First-principles data

r²SCAN gives the Mg-Y-Zn compound MgYZn in P31m a lattice parameter a of 7.575 Å and a c-axis length of 4.088 Å. r²SCAN+SOC gives a (11-20) slab of La-Rh compound La₂Rh in R-3m (t_film = 10.6 Å) (remark: doubtful: it includes the strain energy of another functional's geometry) an E_surf of 0.92 J/m². GGA-PBEsol predicts that a (001) slab of Nb-Sn compound NbSn in Cmcm (t_film = 11.1 Å) has an E_vac − EF of 3.82 eV. HSE gives the tantalum titanium carbide Ta₃TiC₄ in R-3m (remark: doubtful: it includes the strain energy of another functional's geometry) an E_form of -0.84 eV per atom. GGA-PBEsol predicts that the V_Rb⁰ defect (17-fold site) in Rb-Hg compound Rb₅Hg₁₉ in I4/m (24 atoms/cell) has a DOS within ~0.4 eV of EF of 0.335 states/eV per atom. GGA-PBEsol gives the W_Nb defect in titanium niobium nitride Ti₃NbN in R-3m (site fraction 1/7) a substitutional energy of 0.21 eV. PBEsol+DMFT gives the Zn_Co defect in L21 Co₂FeGa (25% Zn doping) a largest screened d-shell local moment in the paramagnetic phase of 2.369 μB and a highest instantaneous on-site magnetic moment of the d electrons of 2.611 μB. SCAN+rVV10 predicts that the (010) surface of UMoC2 in Pnma (7.9 Å film) has a DOS within ~0.2 eV of EF of 1.323 states/eV per atom. WC gives YScAl2 in P4/mmm a DOS within ~0.4 eV of EF of 0.514 states/eV per atom. HSE gives Cd₂GeSe₄ in Fmm2 a calculated bandgap of 2.32 eV. BEEF-vdW gives the (11-20) surface of Rh3Cu in R-3m (4.0 Å film) a DOS within ~0.2 eV of EF of 1.913 states/eV per atom. WC predicts that a (110) slab of magnesium zinc sulfide MgZnS₂ in Pmn2₁ (t_film = 10.1 Å) (remark: doubtful: it includes the strain energy of another functional's geometry) has an E_surf of 0.49 J/m². vdW-DF-C09 gives the Pb_Mg defect in Mg-Au-Ag compound Mg₂Au₉Ag in P4/mmm (site fraction 1/4) a DOS within ~0.4 eV of EF of 0.301 states/eV per atom. HSE predicts that a neutral Y-on-Sn antisite (12-fold site) in Y2Sn3Sb in I41/amd (24-atom cell) has a DOS within ~0.4 eV of EF of 0.372 states/eV per atom. r²SCAN predicts that the Ba_Sr defect in AsSbSr₄ in P4/mmm (site fraction 1/16) has a lattice parameter a of 5.406 Å, a c-axis length of 7.691 Å, a doped-site bond distance d_avg, averaged over the 10 nearest neighbours of 3.650 Å and an atomic volume change ΔΩ/Ω0 of 1.145 %. HSE gives the (110) surface of SrAg2Al2 in P4/nmm (4.4 Å film) an E_vac − EF of 3.39 eV. GGA-PBEsol gives the Ni_Pt⁰ defect (next to 12 Pt) in Pt-Ni compound Pt₃Ni in P-6m2 (supercell of 36 atoms, under platinum-rich conditions) an E_form of -0.19 eV. MACE-MPA-0 (machine-learned potential) predicts that Ta3Sn in Pm-3n has an atomic volume of 18.6 Å³ per atom. In experiments on Ta3Sn (Pm-3n), the volume is 18.36 Å³/atom (diffraction). SevenNet-l3i5+D3(BJ) (machine-learned potential) gives Bi substituting for Zn in Mg2ZnS2Se in Cmc21 (1 in 8) a substitutional energy of 1.83 eV. HISS predicts that delafossite CuGaO2 in R-3m has a calculated maximum gap around the Fermi energy of 3.467 eV and a calculated energy gap between occupied and unoccupied states of 3.467 eV. Measurements on it find a band gap of 2.55 eV (powder, optical absorption). r²SCAN+D3(BJ)-ATM gives a (110)-oriented slab of magnesium fluoride MgF₂ (thickness ≈ 10 Å) an electron affinity χ of 2.43 eV. r²SCAN gives a (100) slab of GeS₂SiY₄ in I-4m2 (t_film = 8.5 Å) a mean NN distance of 2.804 Å, a distance between the top and bottom atomic planes of the slab of 5.864 Å and a shortest nearest-neighbor distance of 2.748 Å. HSE12 gives Pt7Sn in Fm-3m a DOS within ~0.4 eV of EF of 0.685 states/eV per atom. AK13 predicts that the barium osmium fluoride BaOsF₆ in R-3m has a largest single-site spin moment (m_max) of 1.757 μB. r²SCAN predicts that the zirconium ruthenium antimonide ZrRuSb in F-43m has an E_form of -0.67 eV per atom. r²SCAN predicts that a neutral Au interstitial in AuCu2Sn3 in P-3m1 (36-atom cell, from the pure elements) has an E_form of 0.53 eV. EV93 predicts that the V_Se⁰ defect (next to 3 Co and 1 Cu) in copper iron cobalt selenide CuFeCo₄Se₈ in I-4m2 (28 atoms/cell) (remark: not the ground state; doubtful) has a DOS within ~0.4 eV of EF of 0.571 states/eV per atom, a spin polarisation of the electronic states near the Fermi level of -11.93 %, a total spin magnetic moment of the cell of 5.26 μB and a largest single-site spin moment (m_max) of 2.935 μB. r²SCAN gives the molybdenum germanide MoGe₂ in P6₂22 an E_form of -0.06 eV per atom. r²SCAN+rVV10 predicts that Na2CdSiSe4 in I-42m has an E_form of -0.92 eV per atom. GGA-PBEsol predicts that the Br_Se defect (next to 3 Ag and 1 Cr) in strontium silver chromium selenide SrAgCrSe₃ in P2₁/m (8.33% Br doping) (remark: doubtful: the moment doesn't fit the electron count, so bands are partly filled on this k-mesh) has a total spin magnetic moment of the cell of 12.78 μB and a largest single-site spin moment (m_max) of 3.240 μB. GGA-PBEsol predicts that Cd2HgS3 in P3m1 has a calculated bandgap of 0.32 eV. HSE gives Se substituting for P in Al4PAsSb2 in Amm2 (1 in 4) (remark: doubtful: it includes the strain energy of another functional's geometry) a substitutional energy of 0.56 eV.